Calculated properties

MgHfPtPd(110) slab [F-43m], 4.6 Å thick film
functional: HSE06
density of states within about 0.2 eV of the Fermi level: 0.479 states/eV per atom

Rb2SrZn2SeS3 [Cm]
functional: PBEsol
volume: 26.5 Å³/atom

Au2BrI, S substitutional on I (SI) in a sheet, substitution level 1/9
functional: r2SCAN
remark: doubtful
ionization energy: 5.07 eV

Nb2Fe3Al [P63/mmc]
functional: optB88-vdW
remark: doubtful: it includes the strain energy of another functional's geometry
energy of formation: -0.26 eV/atom

Rh4NiPt3Ge4 [P-43m]
functional: r2SCAN
volume: 15.5 Å³/atom

MgHgZn2Se4 [Cm], Ag substituting for Hg, 1 in 4
functional: PET-MAD-S 1.6 (machine-learned potential)
substitution energy: 0.62 eV

TiPdPb [F-43m], neutral Pb antisite on the Pd site (PbPd), 24-atom simulation cell
functional: PBEsol
remark: doubtful: the moment doesn't fit the electron count, so bands are partly filled on this k-mesh
net spin moment of the cell: 0.658 μB
largest spin moment on one atom: 0.066 μB

Ba3Al5 [P63/mmc], neutral Ba vacancy (14-fold site), 32-atom cell, Al-rich
functional: vdW-DF-cx
remark: doubtful: it includes the strain energy of another functional's geometry
defect formation energy: 1.74 eV

LaAuZnAs2(11-20) slab [P3m1], 4.3 Å thick film
functional: vdW-DF3-opt1
remark: doubtful: it includes the strain energy of another functional's geometry
surface energy: 0.72 J/m2

Ga2Te5 [I4/m], Zn substituting for Te (4-fold site), 1 in 20
functional: SCAN+rVV10
computed widest gap near the Fermi level: 1.081 eV
computed gap between filled and empty levels: 1.081 eV
measured: Ga2Te5 (I4/m): smallest direct gap 1.36 eV (film, optical absorption corrected for scattering)

VPd3 [Pm-3m], (111) surface, 8.9 Å film
functional: r2SCAN+rVV10
density of states within about 0.2 eV of the Fermi level: 0.865 states/eV per atom
spin polarisation near the Fermi level: 44.87 %
largest spin moment on one atom: 2.079 μB

TaIrO4(001) slab [C2/m], 12.7 Å thick film
functional: PET-OMat-S+D3(BJ) (machine-learned potential)
surface energy: 1.41 J/m2

Ni2InBi [P-6m2], Sb substitutional on Bi (SbBi) (site 1 of 2), substitution level 1/9
functional: LDA
density of states within about 0.4 eV of the Fermi level: 0.648 states/eV per atom

MgTaN2 [I41/amd]
functional: r2SCAN
volume: 10.2 Å³/atom

YPt4GaAl2 [R-3m], neutral missing Ga atom (VGa), 32-atom simulation cell
functional: r2SCAN
density of states within about 0.4 eV of the Fermi level: 0.315 states/eV per atom

Sc2HfIn3(101) slab [P4/mmm], 9.2 Å thick film
functional: PBEsol
density of states within about 0.2 eV of the Fermi level: 1.010 states/eV per atom

Rb2Ag4S3 [C2/m], Br substitutional on S (BrS) (site 3 of 3), substitution level 1/12
functional: r2SCAN
substitution energy: -0.04 eV

AgAuNi6In2 [Cm]
functional: LDA
volume: 13.3 Å³/atom

Cs3CuF6 [P-1], neutral F vacancy (site 3 of 3), 30-atom cell
functional: HSE06
remark: doubtful
computed widest gap near the Fermi level: 2.439 eV

NbAu2 [I4/mmm], neutral Au vacancy, 27-atom cell, Nb-rich
functional: OFR2
remark: doubtful: it includes the strain energy of another functional's geometry
defect formation energy: 1.56 eV

Mn3Al8CdSi [Cm], middle pair
functional: PBEsol
remark: doubtful: the cells may be in different spin or electronic states, so their differences needn't come from the stated change
interaction energy of the pair (negative for attraction): 0.166 eV

Hf2Ru6C [Fm-3m]
functional: LDA
density of states within about 0.4 eV of the Fermi level: 1.044 states/eV per atom

Ti5NbAl6 [Immm], Si substitutional on Al (SiAl) (next to 4 Al, 2 Nb and 6 Ti), substitution level 1/18
functional: r2SCAN
density of states within about 0.4 eV of the Fermi level: 0.678 states/eV per atom

HgZn3S4(11-20) slab [P3m1], 3.9 Å thick film
functional: HSE06
computed band gap: 3.39 eV